DFT results

Within PBE+D3(BJ), 1T-TaSe2 in P-3m1, No. 164 ((0001)-plane biaxial strain: -1.5%) is found to have a strain normal to the (0001) plane of 0.873 %. orthorhombic Pb2AlPd3Br2 in Imm2, No. 44 (1.5 GPa) was studied in r2SCAN meta-GGA, where its calculated band gap equals 0.00 eV. Within rSCAN, TiNbN2 in Pmm2 is found to have a density of states within about 0.2 eV of the Fermi level of 0.589 states/eV per atom and a mean Fermi velocity of 2.867 10⁵ m/s. Within rev-vdW-DF2, Sn2S3Se in P3m1 (-0.75% biaxial strain in the (0001) plane) is found to have a volume of 23.7 Å³ per atom. Within GGA-PBE, orthorhombic Zr5CaBa4O15 in Cmmm, No. 65 is found to have a volume of 14.9 Å³ per atom. Within PBE+U, triclinic Fe4SiO8 in P-1, No. 2 is found to have a formation energy of -1.95 eV per atom. Within r2SCAN meta-GGA, cubic PdNa2I6 in Fm-3m, No. 225 is found to have a volume of 37.7 Å³ per atom. Within GGA-PBE, fluorite TiO2 is found to have a volume of 9.4 Å³ per atom. When TiO2 (P42/mnm) is measured, the volume is 10.38 Å³/atom (diffraction). Within rigid-ion Morse (force field), BaSrZr2O6 in Amm2 (remark: doubtful) is found to have a shear modulus (Hill average) of 101.7 GPa, a Young's modulus (Hill average) of 256.9 GPa, an elastic constant C11 of 387.0 GPa, an elastic constant C12 of 78.61 GPa, an elastic constant C13 of 77.21 GPa and an elastic constant C33 of 387.9 GPa. Within PW91, MoN in P63/mmc is found to have a density of states within about 0.2 eV of the Fermi level of 0.368 states/eV per atom. Within GGA-PBEsol, orthorhombic PdCo3Si8 in Pmmm, No. 47 is found to have a formation energy of -0.52 eV per atom. CdTe (+1% [111] uniaxial strain) was studied in GGA-PBE, where its volume equals 36.4 Å³ per atom. Measurements on unstrained CdTe (F-43m) find a volume of 34.01 Å³/atom (diffraction). Within GGA-PBE, tetragonal NbBiPb2O6 in P4/mmm, No. 123 is found to have a volume of 15.6 Å³ per atom. Within GGA-PBEsol, Cs2AuTlI6 in P4/mmm (at 4 GPa) is found to have a volume of 36.5 Å³ per atom. SiC in Cm was studied in r2SCAN meta-GGA, where its volume equals 10.6 Å³ per atom. In the lab, SiC (R3m) shows a volume of 10.35 Å³/atom (diffraction). orthorhombic Ti2ZrN3 in Immm, No. 71 (-1% [010] uniaxial strain) was studied in optB88-vdW, where its volume equals 10.5 Å³ per atom. tetragonal In2SbP in P4mm, No. 99 was studied in PBE+D3(BJ) (remark: doubtful), where its density of states within about 0.2 eV of the Fermi level equals 0.210 states/eV per atom. Within PBE+U, monoclinic Pb4NbFe6O16 in C2, No. 5 is found to have a formation energy of -1.72 eV per atom. Within MACE-MPA-0 (machine-learned potential), orthorhombic Nb2TaP3 in Immm, No. 71 is found to have a lowest optical phonon at the zone centre (negative if imaginary) of -80.68 cm⁻¹. orthorhombic Ti2ZrHfO8 in Pmm2, No. 25 (ε = +3.6% along [001], all other strain components zero) was studied in GGA-PBEsol, where its lowest optical phonon at the zone centre (negative if imaginary) equals -168.5 cm⁻¹. Within HSE06 hybrid DFT, rhombohedral MgGeO3 in R32, No. 155 ((0001)-plane biaxial strain: +1.2%) is found to have a calculated band gap of 4.62 eV. When unstrained MgGeO3 (Pbca) is measured, the optical gap is 5.68 eV (polycrystal, 295 K, diffuse reflectance). hcp Co in P6_3/mmc, No. 194 was studied in GGA-PBEsol (remark: without LO-TO splitting), where its highest zone-center phonon frequency equals 267 cm⁻¹. Within PET-MAD-S 1.6 (machine-learned potential), trigonal Pb5Sn2Si in P3m1, No. 156 is found to have a lowest optical phonon at the zone centre (negative if imaginary) of 18.35 cm⁻¹. monoclinic Ti2NbTa3C6 in Pm, No. 6 (+2.25% (001) biaxial strain, out-of-plane dimension fixed) was studied in SevenNet-l3i5 (machine-learned potential), where its energy relative to the unstrained cell equals 22.25 meV/atom and its mean in-plane stress, positive in tension equals 13.80 GPa.